Simulation summary

[HSE06] YTaN2O (010) (Pmc21, no. 26), 12.2 Å thick: calculated E_gap = 3.18 eV; vs lab value: bulk YTaN2O (alloy, Pnma): band gap 2.1 eV (diffuse reflectance)
[r2SCAN] NaCl-type SnAs (110), 16.2 Å thick: calculated E_gap = 0.00 eV
[HSE06] NbMo2Al8 (100) (C2/m, no. 12), 13.6 Å thick: calculated E_gap = 0.00 eV
[HSE12] tetragonal YNbO4 (001), 13.6 Å thick: calculated E_gap = 5.88 eV; vs lab value: bulk YNbO4 (C2/c): band gap 4.1 eV
[PBEsol] MgCuAs (P63mc), (11-20) surface, 8.2 Å film: calculated E_gap = 0.00 eV
[HISS] V5Co (Cmmm, no. 65): calculated E_gap = 0.00 eV
[N12-SX] Pb4SnS5 (C2/m): calculated E_gap = 0.78 eV; vs lab value: Pb0.8Sn0.2S (alloy, Pnma): band gap 1.22 eV (295 K, diffuse reflectance)
[HISS] Hf6VAs2 (P-62m, no. 189): calculated E_gap = 0.00 eV
[HSE06] In3Al2P2As3 (100) (Imm2, no. 44), 6.2 Å thick: calculated E_gap = 0.93 eV
[HISS] TlNbOF4 (C2): calculated E_gap = 5.34 eV
[PBEsol+DMFT] Pt3PdNi4 (110) (P4mm, no. 99), 3.8 Å thick: calculated E_gap = 0.00 eV
[PBEsol] CoPt2 (001) (I41/amd, no. 141), 22.9 Å thick: calculated E_gap = 0.00 eV
[PBEsol+DMFT] InGaCrAlO6 (R3, no. 146): calculated E_gap = 2.92 eV
[vdW-DF3-opt1] LiNbO3-type MgTiO3 (R3c, no. 161): calculated E_gap = 3.59 eV; vs lab value: MgTiO3 (geikielite, R-3): band gap 3.7 eV
[HSE12] chalcopyrite MgSiAs2 (I-42d): calculated E_gap = 2.04 eV; vs lab value: band gap 1.83 eV
[HSE06] Mg5In4Al (110) (P4/mmm, no. 123), 9.0 Å thick: calculated E_gap = 0.00 eV